DFT results

Within PBE, orthorhombic Ta2Nb2MoC5 [Imm2] is found to have a volume of 11.1 Å^3/atom. monoclinic Zn2Te3O8 [C2/c] (+3% (001) biaxial strain) was studied in PET-OMat-S (machine-learned potential), where its volume equals 16.3 Å^3/atom. When unstrained Zn2Te3O8 (C2/c) is measured, the volume is 14.82 Å³/atom (diffraction). Within PBEsol, orthorhombic PtNiGe2 [Pmn21] (under uniaxial strain of -1% in the [010] direction) is found to have a volume of 14.7 Å^3/atom. rhombohedral ordered Hf0.75Ti0.25N [R-3m] was studied in PBE, where its volume equals 11.2 Å^3/atom. Ni4GeSi3 [R3] was studied in PBE, where its volume equals 12.0 Å^3/atom. Within r2SCAN, Ti3MoAl8 [Imm2] is found to have a volume of 15.5 Å^3/atom. cubic niobium monophosphide [Fm-3m] was studied in r2SCAN+rVV10, where its volume equals 16.1 Å^3/atom. Within PBE, monoclinic ordered Zr0.5Ti0.5O2 [P21/m] is found to have a volume of 11.1 Å^3/atom.